GGA-PBE predicts that AlBN2 (Pmc21, orthorhombic) (remark: doubtful) has a hole conductivity effective mass (directional harmonic mean) of 0.907 mₑ.

PET-MAD-S 1.6 (machine-learned potential) predicts that B8P3As2Sb3 (P3m1) has an elastic stiffness coefficient c44 of 89.59 GPa, a Poisson's ratio (Voigt–Reuss–Hill average) of 0.183, a Vickers hardness HV from an empirical formula of 16.40 GPa, a longitudinal sound velocity vl (polycrystalline) of 7.519 km/s, a transverse acoustic velocity vT in polycrystalline form of 4.684 km/s and a Debye temperature ΘD from the average sound velocity of 629.3 K.

GGA-PBEsol predicts that HfSiC2 (R3m, rhombohedral) (-1.5% biaxial strain in the (0001) plane) has a calculated Eg (direct) of 0.893 eV.

GGA-PBEsol gives LuTlTe2 (I4/mcm) a heat of formation of -0.75 eV/atom.

PET-OMat-S (machine-learned potential) predicts that Al2AsSb (P-4m2, tetragonal) has a mean atomic volume of 26.8 A^3/atom.

GGA-PBEsol gives HfZr2TiO8 (I-42m, tetragonal) (-1.5% uniaxial strain along [100]) a mean atomic volume of 10.8 A^3/atom.

PW91 gives rock-salt PbSe (Fm-3m) a heat of formation of -0.57 eV/atom. Measurements on it find a formation enthalpy of -24.6 kcal/mol (298 K).

PBE0@PBE gives wurtzite ZnO (P63mc) (+1% uniaxial strain along [11-20]) a calculated band-gap energy of 3.27 eV. Experimentally, unstrained ZnO (P63mc) has a band gap of 3.4 eV (298 K).

GGA-PBE predicts that Ti2ZrN3 (P-3m1, trigonal) has a calculated band-gap energy of 0.00 eV.

PET-OMat-S (machine-learned potential) predicts that Zn2CdHgTe4 (P-42m, tetragonal) has a heat of formation of -0.38 eV/atom.

GGA-PBE predicts that HfSiO4 (hafnium silicate) (I-4m2, tetragonal) (remark: doubtful) has an effective mass of electrons of 1.71 mₑ.

revPBE predicts that NiRhCo2 (P3m1) has a total magnetic moment per atom of 1.15 Bohr magnetons per atom.

GGA-PBEsol gives Al2PAs (R3m, rhombohedral) (+1.5% biaxial strain in the (0001) plane) (remark: without LO-TO splitting) a highest-frequency Γ mode without LO–TO splitting of 412 cm⁻¹.

GGA-PBEsol predicts that ScSnSe2I (I-4m2, tetragonal) has a heat of formation of -0.89 eV/atom.

GGA-PBEsol predicts that SnSi3C2Ge2 (Pmm2, orthorhombic) (-2.4% biaxial strain in the (100) plane) has a DOS within ~0.2 eV of EF of 0.223 states/eV per atom, a strain energy per atom of 11.52 meV per atom and an average in-plane stress (tensile positive) of -4.054 GPa.

PET-OMat-S (machine-learned potential) gives ScSr2TaO6 (Pmm2, orthorhombic) (+1% uniaxial strain along [100]) a strain energy per atom of 1.114 meV per atom and an applied uniaxial stress (σ > 0 for tension) of 2.618 GPa.

GGA-PBEsol predicts that NiAuIn2 (C2/m) has a lattice parameter along the a axis of 10.76 Å, a lattice constant b of 9.025 Å, a c-axis lattice parameter of 5.423 Å, a density of 10.38 g/cc, an average nearest-neighbor distance of 2.650 Å and an angle between the a and c axes of the conventional cell of 117.8 degrees.

GGA-PBEsol gives BaPbHfZrO6 (Pmmm) (-1.5% biaxial strain in the (001) plane) a mean atomic volume of 14.0 A^3/atom.

GGA-PBEsol predicts that LaGdB12 (Fm-3m, cubic) has a DOS within ~0.4 eV of EF of 0.364 states/eV per atom, a spin polarization near EF of -68.57 % and a maximum local spin moment of 6.620 Bohr magnetons.

mBJ gives Li3AsO4 (Pnma) (on the lattice of Li3PO4) (remark: doubtful) a hole conductivity effective mass (directional harmonic mean) of 5.804 mₑ.

revTPSS gives Cu3Co (Imm2, orthorhombic) a DOS within ~0.2 eV of EF of 0.836 states/eV per atom, a ⟨vF⟩ of 2.931 10⁵ m/s, a spin polarization near EF of -53.25 % and a maximum local spin moment of 1.388 Bohr magnetons.

PET-OMat-S (machine-learned potential) gives BaCaSi4 (P-3m1, trigonal) an elastic stiffness coefficient c44 of 45.17 GPa.

GGA-PBEsol predicts that ZrSiS (zirconium silicon sulfide) (P4/nmm, tetragonal) (+2.4% biaxial strain in the (001) plane, other dimensions held) has a calculated band-gap energy of 0.00 eV. Measurements on unstrained ZrSiS (tetragonal layered, P4/nmm) find a band gap of 0 eV (metallic, no gap).

GGA-PBE gives YInGaAs3 (C2/m) a mean atomic volume of 23.4 A^3/atom.